[r2SCAN+D3(BJ)] WTiS3Se in No. 156: mean atomic volume = 19.1 A^3/atom
[PET-OMat-S+D3(BJ) (machine-learned potential)] SrMgSe2 in No. 166: mean atomic volume = 24.7 A^3/atom
[DFT (PBEsol)] CoNi3Ge2Si2 in Pm, -1.2% biaxial strain in the (001) plane: mean atomic volume = 12.2 A^3/atom
[DFT (PBE)] Sm3VSb5 in No. 193: mean atomic volume = 26.1 A^3/atom
[BLYP] MnZnSe2 in No. 156, -2.4% equibiaxial strain in (11-20): mean atomic volume = 25.5 A^3/atom
[r2SCAN meta-GGA] Zr2TiVSi4 in No. 25: mean atomic volume = 16.2 A^3/atom
[MACE-MPA-0+D3(BJ) (machine-learned potential)] CdSb in No. 61, -1.5% equibiaxial strain in (001): mean atomic volume = 28.4 A^3/atom; vs measured: unstrained CdSb (Pbca): volume 28.46 Å³/atom (diffraction)
[PET-OMat-S (machine-learned potential)] SnSi4Ge5 in I-4: mean atomic volume = 23.3 A^3/atom